[HSE06@PBE] GaIn₂Se₂S, ultrathin sheet, uniaxial strain of +1.5% parallel to the shortest primitive vector, no Poisson relaxation: calculated band gap E_g = 2.27 eV
[B3LYP] WSeTe (Cmc2₁): calculated band gap E_g = 1.74 eV
[PBEsol] MnHfSr₂O₆ (P4/mmm), +2.4% (001) biaxial strain, out-of-plane dimension fixed (remark: not the ground state): calculated band gap E_g = 0.00 eV
[r2SCAN] GeSi2O6 (C2), +1.5% biaxial strain in the (100) plane: calculated band gap E_g = 5.03 eV
[r2SCAN+D3(BJ)] In₂Sc₃N₅ (I4/mmm), (001) plane strained biaxially by +1% (remark: doubtful: the k-points may have missed a band edge, or a crossing of bands): calculated band gap E_g = 0.74 eV
[PBEsol] antifluorite Li₂Te (Fm3̄m): calculated band gap E_g = 2.34 eV
[RPBE] CuAu-ordered Ga₂PAs: calculated band gap E_g = 0.67 eV [experiment: Ga2PAs (alloy, F-43m): band gap 2.0 eV (300 K)]
[PBEsol] GaInP₂ (P3m1), (0001) plane strained biaxially by -3%: calculated band gap E_g = 0.75 eV [experiment: unstrained Ga0.5In0.5P (alloy, F-43m): band gap 1.98 eV]